| Compound | Space group | Case | Functional | Volume [Å³/atom] | observed |
|---|---|---|---|---|---|
| SnSiGe2 | P3m1 | uniaxial strain ε = +1.2% along [1-100] | GFN1-xTB (tight binding) | 26 | - |
| ZnIn2SiO6 | R-3 | +3% biaxial strain in the (0001) plane | PET-MAD-S 1.6 (machine-learned potential) | 11 | - |
| CoFe | Cmmm | - | rSCAN | 11 | CoFe (Pm-3m): volume = 11.66 Å³/atom (diffraction) |
| 1T-zirconium diselenide | - | - | PBE+D3(BJ) | 24 | - |
| EuRe6Fe6 | Immm | - | PBE+U | 15 | - |
| Gd2GeSi | Amm2 | -1.6% (001) biaxial strain | DFT-PBEsol | 22 | - |
| CsCl-type PdAl | - | - | LAK | 15 | - |
| YGa2Al3N6 | Cm | - | DFT (r2SCAN) | 12 | - |